SnVS2Se2 (P-3m1, trigonal) by HSE (remark: doubtful) -> calculated energy gap 0.5 eV
YAG (Y3Al5O12) (Ia-3d, cubic) by r²SCAN -> ρ 4.552 g/cm^3, mean nearest-neighbour (NN) spacing 1.864 angstrom, a-axis length 12.01 angstrom, mean first-shell distance at the Al site 1.846 angstrom; vs measured: density = 4.55 g/cm³ (YAG), a = 12.002 Å (garnet)
Sc8FeCu2 (C2/m, monoclinic) by MACE-MPA-0 (machine-learned potential) -> frequency of the lowest Γ-point optical mode (negative values denote imaginary frequencies) 58.66 cm^-1
FrKAgAuTe2 (P3m1, trigonal) by BEEF-vdW -> calculated energy gap 0.0 eV
Cr3Si-type V3Ge, uniaxial strain ∥ [110]: +1.5% by DFT-LDA -> calculated energy gap 0.0 eV; vs measured: unstrained V3Ge (Pm-3n): band gap = 0 eV (a metal, no gap)
KCN5O2 (Cc, monoclinic) by TASK (remark: doubtful) -> electron band mass 7.23 m0
Pd5Ag2As (I4/mmm, tetragonal), (110) biaxial strain, ε = -1.5% by r²SCAN -> a-axis length 4.237 angstrom, c-axis lattice parameter 13.91 angstrom, ρ 10.96 g/cm^3, mean nearest-neighbour (NN) spacing 2.695 angstrom, shortest bond length from As to its first coordination sphere 2.655 angstrom, longest As bond length in the first coordination shell 3.059 angstrom
AgAlS2 (Ama2) by B1WC -> calculated Eg^dir 1.302 eV; vs measured: AgAlS2 (chalcopyrite, I-42d): band gap = 3.13 eV